First-principles data

* beta′-CuZn: BEEF-vdW elastic stiffness c33 113 GPa, elastic stiffness c44 78.5 GPa, elastic stiffness c66 78.5 GPa; vs experiment: C44 82.4 GPa (298 K, adiabatic)
* alpha-tricadmium diarsenide (I41/acd): SCAN lattice constant a 12.671 Å, unit cell dimension c 25.563 Å; vs experiment: a = 12.665, c = 25.516 Å (body-centred tetragonal I41/acd, single crystal, X-ray diffraction)
* rock-salt gadolinium monoarsenide: optB86b-vdW spin moment of gadolinium 6.94 μ_B
* ErVO4 (I41/amd): SCAN elastic stiffness c33 339 GPa, elastic stiffness c44 50.4 GPa, elastic stiffness c66 20.7 GPa; vs experiment: C33 313 GPa (Brillouin scattering), C44 50.1 GPa (Brillouin scattering), C66 17.7 GPa (Brillouin scattering)
* orthorhombic Fe3Al2Si4 (Cmcm): revPBE volume 12.7 Å^3/atom; vs experiment: volume 12.81 Å³/atom (293 K, diffraction)
* orthorhombic ScSI (Pmmn): PBE lattice constant a 3.924 Å, lattice parameter b 5.099 Å, unit cell dimension c 10.075 Å
* Zr2Co (I4/mcm): r2SCAN+rVV10 cohesive energy per atom 5.81 eV atom⁻¹
* B1 gadolinium(III) nitride: PBEsol formation energy per atom -1.71 eV atom⁻¹; vs experiment: formation enthalpy -331 kJ/mol (rock salt)
* orpiment (arsenious sulfide): revPBE+D3 lattice constant a 3.905 Å, lattice parameter b 9.124 Å, unit cell dimension c 12.164 Å, β angle 108.30 degrees; vs experiment: a = 4.22, b = 9.57, c = 11.46 Å (monoclinic layered orpiment, powder XRD, on the paper's own axes)
* bixbyite scandium sesquioxide: B3LYP bulk modulus B_0 176 GPa; vs experiment: bulk modulus 198 GPa (single crystal, equation of state)
* bromargyrite (silver monobromide): rVV10 G (polycrystalline average) 10.2 GPa, polycrystalline Young's modulus E 28.4 GPa, effective isotropic Poisson ratio 0.396, elastic stiffness c11 68.5 GPa, elastic stiffness c12 33.7 GPa, elastic stiffness c13 33.7 GPa; vs experiment: shear modulus 9 GPa (rocksalt), Young's modulus 25.3 GPa, Poisson's ratio 0.399, C11 56.2 GPa (rock salt, single crystal), C12 33 GPa (rock-salt, single crystal, 300 K)
* trirutile cobalt(II) tantalate: r2SCAN0 computed lowest direct bandgap 5.12 eV; vs experiment: optical gap 3.22 eV (taking the gap as direct, at an unstated temperature, by diffuse reflectance, on a powder)